DFT results

[r²SCAN] ScTi2N (scandium titanium nitride) (space group Cmmm): cell volume per atom = 15.1 Å3/atom
[r²SCAN] CdMn2O4 (cadmium manganese oxide) (space group I4_1/amd): cell volume per atom = 11.9 Å3/atom
[r²SCAN] N2SiZn (space group Pmc2_1): cell volume per atom = 10.2 Å3/atom
[r²SCAN+rVV10] Bi5S2Se5 (space group C2/m): cell volume per atom = 28.1 Å3/atom
[r²SCAN] Nb5Al2C3 (niobium aluminum carbide) (space group R-3m): cell volume per atom = 13.9 Å3/atom
[r²SCAN] Ba3NiO5 (barium nickel oxide) (space group I4/mcm): cell volume per atom = 17.0 Å3/atom
[r²SCAN] ordered Hf0.375Zr0.625N (space group P-6m2): cell volume per atom = 11.9 Å3/atom
[r²SCAN+rVV10] LaOSe (space group Cmce): cell volume per atom = 20.7 Å3/atom
[r²SCAN+U] pyrochlore Ge2Lu2O7 (space group Fd-3m): cell volume per atom = 10.7 Å3/atom [measured: Ge2Lu2O7 (P41212): volume 12.57 Å³/atom (diffraction)]
[r²SCAN] TiB (titanium boride) (space group Cmcm): cell volume per atom = 10.6 Å3/atom [measured: TiB (Pnma): volume 10.67 Å³/atom (diffraction)]
[r²SCAN+rVV10] TlSnP (thallium tin phosphide) (space group P6_3mc): cell volume per atom = 26.9 Å3/atom
[r²SCAN+rVV10] Sc3Tc (space group P63/mmc): cell volume per atom = 19.8 Å3/atom